{"formula": "InGaAsBi", "sg": "R3m, #160", "xc": "DFT (PBEsol)", "unit-cell edge length a [Å]": 4.392, "lattice constant c [Å]": 21.48, "mass density [g/cc]": 6.503, "mean nearest-neighbour distance [Å]": 2.573, "average distance from Bi to its 4 nearest neighbors [Å]": 2.760}
{"formula": "chalcopyrite CuGaSe2", "case": "(110) face, 8.0-Å-thick slab", "xc": "DFT (PBE)", "surface formation energy [J/m^2]": 0.32}
{"formula": "SiGe", "sg": "R-3m, #166", "case": "gallium substituting for silicon, 1/14 substitution", "xc": "DFT-LDA", "calculated energy of the lowest unoccupied state relative to the highest occupied state [eV]": 0.000}
{"formula": "GaS", "sg": "P-6m2, #187", "case": "2D sheet, 2 layers thick", "xc": "HSE06@PBE", "conduction band minimum below the vacuum level [eV]": 3.65}
{"formula": "NbSn2", "sg": "Fddd, #70", "case": "(010) face, 4.9-Å-thick slab", "xc": "DFT (PBEsol)", "density of states N(E) averaged over approximately EF ± 0.2 eV [states/eV per atom]": 0.695}
{"formula": "SnPbSSe", "sg": "R3m, #160", "case": "neutral tin-on-lead antisite, simulation box of 28 atoms", "xc": "r2SCAN0", "remark": "doubtful: the step to a band edge, which was taken from another method's bands, may not hold here", "calculated largest spacing between adjacent energy levels near the Fermi level [eV]": 0.391, "calculated energy of the lowest unoccupied state relative to the highest occupied state [eV]": 0.391}
{"formula": "Hf4S2Se3Te3", "sg": "P3m1", "case": "Nb substituting for Hf (site 3 of 4), 1 in 12", "xc": "PBE+D3(BJ)", "substitutional energy [eV]": 1.63}
{"formula": "PbSiGe2", "sg": "P3m1, #156", "case": "(11-20) face, 6.3-Å-thick slab", "xc": "PET-OMAD-S (machine-learned potential)", "surface formation energy [J/m^2]": 0.69}
{"formula": "MoSeTe", "sg": "Pm, #6", "xc": "MS2", "density of states N(E) averaged over approximately EF ± 0.4 eV [states/eV per atom]": 0.318}
{"formula": "1T-SnSSe", "case": "arsenic substituting for sulfur, 1/9 substitution", "xc": "r2SCAN+D3(BJ)", "remark": "doubtful: it includes the strain energy of another functional's geometry", "substitutional energy [eV]": 2.00}
{"formula": "gupeiite (Fe3Si)", "case": "(110) face, 7.9-Å-thick slab", "xc": "PW91", "density of states N(E) averaged over approximately EF ± 0.2 eV [states/eV per atom]": 0.929, "spin polarisation in the vicinity of the Fermi level [%]": -34.08, "largest on-site spin moment [μ_B]": 2.634}
{"formula": "Zr2S2SeTe", "sg": "P3m1", "case": "neutral Te vacancy, 24-atom cell", "xc": "PBE+D3(BJ)", "average outward relaxation of the first-neighbor shell around the defect [Å]": 0.192, "largest displacement magnitude among host-lattice atoms [Å]": 0.357}
{"formula": "BaAlBO3F2", "sg": "P-62c, #190", "case": "lanthanum substituting for barium, doped with 16.7% lanthanum", "xc": "r2SCAN meta-GGA", "M_tot per cell [μ_B]": 1, "largest on-site spin moment [μ_B]": 0.635}
{"formula": "TiSTe", "case": "sheet, under +3% of biaxial strain in its plane", "xc": "r2SCAN+D3(BJ)-ATM", "remark": "doubtful", "work function Φ [eV]": 4.97}
{"formula": "GaAl3N4", "sg": "P3m1, #156", "case": "carbon substituting for nitrogen (site 4 of 4), +3% equibiaxial strain parallel to (0001), C doping level 25%", "observed": "Al0.75Ga0.25N (alloy, wurtzite, P63mc): band gap = 5.25 eV (film, 300 K, deep-UV photoluminescence)", "xc": "DFT-LDA", "remark": "doubtful", "calculated largest spacing between adjacent energy levels near the Fermi level [eV]": 1.536}
{"formula": "HfZrS4", "sg": "C2/m", "case": "sheet, 1 layer", "xc": "r2SCAN+rVV10", "conduction band minimum below the vacuum level [eV]": 5.27}